At the r2SCAN meta-GGA level, Pb3ZnSe4 (I-42m, #121) shows an E_f of -0.5 eV/atom. At the DFT (PBEsol) level, AlB2P2As (I-4m2, #119) (under biaxial strain of -1% in the (001) plane) shows an E_strained − E_unstrained of 2.347 meV/atom and a ⟨σ∥⟩ (tension positive) of -2.505 GPa. According to BEEF-vdW, TiReSSe3 (P3m1, #156) has an E_f of -0.6 eV/atom. According to r2SCAN meta-GGA, NbIr2 (I4/mmm, #139) (remark: without LO-TO splitting) has a highest-frequency Γ mode without LO–TO splitting of 179 1/cm. At the HSE06 hybrid DFT level, ScAlN2 (P4/mmm, #123) (at 2 GPa) shows a calculated bandgap of 1.8 eV. According to PET-OMAD-S (machine-learned potential), MgGaAl (Imma) has an E_f of -0.1 eV/atom. According to DFT-LDA, Si2GeSn (Cm, #8) (-1% axial strain in the [010] direction) has a calculated bandgap of 0.0 eV. At the HSE06 hybrid DFT level, AgCu2AsTe4 (I-42m) shows an E_f of -0.1 eV/atom. According to HSE06 hybrid DFT, tungsten diboride (WB2) (Pmmn, #59) (remark: doubtful: it includes the strain energy of another functional's geometry) has an E_f of -0.4 eV/atom. Experimentally, WS2 (P63/mmc) has a band gap of 1.35 eV (indirect, bulk). According to HSE06+D3, tungstenite (tungsten disulfide) (P63/mmc, #194) has a calculated bandgap of 1.7 eV. At the optB88-vdW level, Tl2GeS (I-42d, #122) shows a V/N of 33 Å³/atom. According to BEEF-vdW, Ta5NbC4 (P4/m, #83) (at 1.5 GPa) has a V/N of 12 Å³/atom. At the PET-OMat-S (machine-learned potential) level, ZrTa2C (P63/mmc) (remark: without LO-TO splitting) shows a highest-frequency Γ mode without LO–TO splitting of 616 1/cm. At the HSE06 hybrid DFT level, Hf2ZrCu (P4/mmm) shows a N(E) within ~0.2 eV of EF of 0.576 states/eV per atom and an average Fermi velocity of 3.316 10⁵ m/s. According to OFR2, HfNbAl4 (F-43m, #216) has a N(E) within ~0.2 eV of EF of 0.398 states/eV per atom. At the HSE06 hybrid DFT level, HfZr2Se6 (P-31m, #162) shows a calculated bandgap of 1.0 eV. At the DFT (PBEsol) level, Cs2Pb2I2Cl3Br (Amm2) shows a calculated bandgap of 1.6 eV. At the r2SCAN meta-GGA level, SrMgBr2 (R-3m, #166) shows a V/N of 49 Å³/atom. According to r²SCAN+D3(BJ), MgRh5 (R32, #155) (at 6 GPa) has a V/N of 13 Å³/atom. According to HSE06 hybrid DFT, V4ZnCuC2 (P-6m2, #187) (remark: doubtful: it includes the strain energy of another functional's geometry) has an E_f of -0.4 eV/atom. As measured, TaSe2 (R3m) at ambient pressure has a band gap of 0 eV (a metal, no gap). At the HSE06+D3(BJ) level, 3R-TaSe2 (R3m) (at 2 GPa) shows a calculated bandgap of 0.0 eV. According to DFT (PBEsol), CdInGaSe2Te2 (C2, #5) (at 2 GPa) (remark: doubtful) has an average ε∞ of 9.544 and a n_avg (long-wavelength limit, mean over directions) of 3.089. At the DFT (PBEsol) level, ZrVAs (I4/mmm, #139) shows a B0 of 168 GPa. At the r2SCAN meta-GGA level, In3SbSe2 (I4/mmm, #139) (+1.6% axial strain in the [110] direction) shows a N(E) within ~0.2 eV of EF of 0.296 states/eV per atom, an E_strained − E_unstrained of 1.422 meV/atom and a uniaxial stress σ (positive in tension) of 1.087 GPa. Experiment gives TaB2 (P6/mmm) a volume of 8.93 Å³/atom (diffraction). At the TM level, tantalum diboride (TaB2) (Pmmn, #59) shows a V/N of 10 Å³/atom. According to HSE06 hybrid DFT, Rb4SSe (P4/mmm, #123) (under biaxial strain of +0.5% in the (001) plane) has a calculated bandgap of 2.8 eV. At the HSE06 hybrid DFT level, Cu2InAlSe4 (I-4, #82) (under biaxial strain of +1.5% in the (001) plane) shows a unit-cell parameter a of 5.820 Å, a c-axis lattice parameter of 11.17 Å, a crystal density of 5.134 g/cm^3, an average nearest-neighbor distance of 2.452 Å, a minimum distance from In to its nearest neighbors of 2.605 Å and a longest In–neighbour distance in the first coordination sphere of 2.605 Å. According to SevenNet-l3i5 (machine-learned potential), Co3Nb2O8 (P-1, #2) has a B0 of 125 GPa. According to r²SCAN+D3(BJ)-ATM, RbAlBr3Cl3 (P1, #1) has a calculated bandgap of 2.4 eV. At the MGGAC level, Pb5SSe2Te2 (R3m) shows a hole eff. mass (directional harmonic avg.) of 0.171 m₀. At the HSE06 hybrid DFT level, Sr3CaBr8 (I4/mmm) (remark: without LO-TO splitting) shows a highest-frequency Γ mode without LO–TO splitting of 151 1/cm. At the DFT (PBEsol) level, Zn2HgPI3 (Pm, #6) shows a frequency of the lowest Γ-point optical mode (negative values denote imaginary frequencies) of 25.98 1/cm, an average ε∞ of 6.358 and a n_avg (long-wavelength limit, mean over directions) of 2.522.